Computed values

Formula  Symmetry  System  Functional  V/N [A^3/atom]  experimental value
HfTiNbN3  P-3m1  +3% uniaxial strain parallel to [0001]  r2SCAN  10.7  -
Lu2Si2O7  P2_1/m  -  r2SCAN  12.3  Lu2Si2O7 (C2/m): volume 12.51 Å³/atom (293 K, diffraction)
Gd2NiAs2  P6_3/mmc  -  PBE+U  21.5  -
Cs2Mn6O13  C2/m  -  PBE+U  13.3  -